DFT results

MnP-type palladium monosilicide, (100) surface plane, film 8.3 angstroms in thickness by r2SCAN => electronic density of states near the Fermi level (within about 0.2 eV) 0.338 states/eV per atom
AlInO4Zn [R3m, rhombohedral], point defect In_Al^0, pure-element reservoirs, 49-atom supercell by r2SCAN => energy of formation 3.92 eV
Cd3S4Se2Zn3 [P3m1, trigonal], point defect Al_Zn (next to 4 S), 1 out of 9 by PBE => lattice parameter along the a axis 4.096 angstrom, cell parameter along the c axis 20.26 angstrom, average of the 4 shortest interatomic distances from the doping site 2.342 angstrom, relative variation of the volume per atom 1.169 %
MgMnS2 [Pm], neutral S vacancy (next to 3 Mg and 2 Mn), 32-atom cell, from the pure elements by PBE => energy of formation 3.55 eV
stishovite (silicon(IV) oxide) by r2SCAN+D3(BJ) => cell volume per atom 7.7 Å³ per atom; vs measured: volume 7.75 Å³/atom (diffraction)
C3GeSi8 [Pm, monoclinic] by PBEsol => cell volume per atom 15.1 Å³ per atom
La3ScGe3 [P-6m2], Mg substituting for Sc, 1 in 4 by PET-OMat-S (machine-learned potential) => substitution energy -0.11 eV
LaLuS3 [P2_1/m, monoclinic], (100) surface plane, film 20.6 angstroms in thickness by PBEsol => calculated lowest direct bandgap 1.950 eV
InGa2AlO6 [R3], neutral Ga-on-Al antisite, 40-atom cell, from the pure elements by MACE-MPA-0 (machine-learned potential) => energy of formation 2.96 eV
Al6As5P [P31m, trigonal] by PBE => cell volume per atom 23.0 Å³ per atom
ordered Mg0.5Zn0.5O [Pmc2_1, orthorhombic], (010) surface plane, film 17.0 angstroms in thickness by LDA (remark: doubtful: it includes the strain energy of another functional's geometry) => surface energy σ 1.17 J/m2
Ge6Hf3Ni7Zr [R-3m, rhombohedral] by PBE => cell volume per atom 14.6 Å³ per atom